First-principles data

- Mg3Al2Si3O12 garnet, structure from r2SCAN relaxation: G0W0 from PBE calculated electronic band gap 8.23 eV [lab value: band gap = 8.7 eV (pyrope, 300 K, normal-incidence specular reflectance)]
- cesium hexafluorohafnate (space group P-3m1, #164): r2SCANh calculated electronic band gap 9.32 eV
- lead(II,IV) oxide (space group P4_2/mbc, #135), structure from r2SCAN relaxation: LC-ωPBE calculated electronic band gap 6.68 eV [lab value: band gap = 2.14 eV (red lead)]
- manganese bismuth telluride (space group R-3m, #166): rVV10 calculated electronic band gap 0.49 eV [lab value: band gap = 0.17 eV (single crystal, 30 K, infrared interband onset)]
- Ba3Gd2P4S16 (space group Pbcn, #60): DFT-HSE06 calculated electronic band gap 3.47 eV
- CASN (space group Cc, #9): HSEsol calculated electronic band gap 4.67 eV [lab value: CaAlSiN3 (orthorhombic, Cmc21): band gap = 4.91 eV]
- ilmenite-type cobalt(II) titanate: DFT-PBE calculated electronic band gap 0.16 eV [lab value: band gap = 2.28 eV]
- Tm2ZnS4 (space group Pnma), on the r2SCAN structure: r2SCAN0 (remark: 4f levels left out) calculated electronic band gap 4.32 eV [lab value: band gap = 3.6 eV (olivine type)]
- CdI2-type germanium diiodide (space group P-3m1, #164): r2SCAN0 calculated electronic band gap 3.45 eV [lab value: band gap = 2.59 eV (optical measurement)]
- GdFe3(BO3)4 (space group R32), on the r2SCAN+U structure: PBEsol-1/2 calculated electronic band gap 2.13 eV
- Ba3P3O10Cl (space group Pca2_1, #29): DFT-r2SCAN calculated electronic band gap 6.01 eV
- KSb5S8 (space group Pc, #7), after r2SCAN+rVV10 structural relaxation: B3LYP (remark: it relaxed far from the starting structure) calculated electronic band gap 2.64 eV [lab value: optical gap = 1.82 eV (crystalline)]
- chalcopyrite AgAlSe2 (space group I-42d): PBE0 calculated electronic band gap 2.95 eV [lab value: band gap = 2.55 eV (chalcopyrite)]
- CdP4 (space group P21/c), on the r2SCAN structure: LC-ωPBE calculated electronic band gap 5.28 eV [lab value: band gap = 1.0 eV (monoclinic)]
- Tl6SI4 (space group P4/mnc, #128), after r2SCAN+rVV10 structural relaxation: DFT-HSE06 calculated electronic band gap 2.01 eV [lab value: band gap = 2.04 eV (direct)]
- B2 cesium auride, structure from r2SCAN relaxation: r2SCAN's gap plus its shift to 300 K, by r2SCAN's harmonic phonons, and in part a learned potential's expansion of a structure that it relaxed and DFT didn't calculated electronic band gap 1.25 eV [lab value: optical gap = 2.6 eV (optical absorption)]